DFT results

the Hubbard-I limit (on PBEsol, with multiplets scaled to measurement) run on Tm3As2S3 (I4/mmm) finished: Hubbard-I f-ion valence = 3, energy to transfer an electron from the valence band to the f shell (Hubbard-I) = 2.9 eV
the Hubbard-I limit (on PBEsol, with multiplets scaled to measurement) run on TmGeO (P6_3mc, hexagonal) finished: Hubbard-I f-ion valence = 3, energy to transfer an electron from the valence band to the f shell (Hubbard-I) = 3.2 eV
the Hubbard-I limit (on PBEsol, with multiplets scaled to measurement) run on HoHg3 (P6_3/mmc, hexagonal) finished: Hubbard-I f-ion valence = 3, energy to transfer an electron from the valence band to the f shell (Hubbard-I) = 1.7 eV